Simulation summary

HSE06@PBE run on wurtzite germanium carbide, P = 3 GPa finished: calculated direct band gap = 4.093 eV
r2SCAN+D3(BJ) run on cadmium iodide [P42/nmc] finished: calculated direct band gap = 2.630 eV; vs measured: CdI2 (P63mc): smallest direct gap = 3.8 eV (at an unstated temperature, by optical reflectivity, on a single crystal)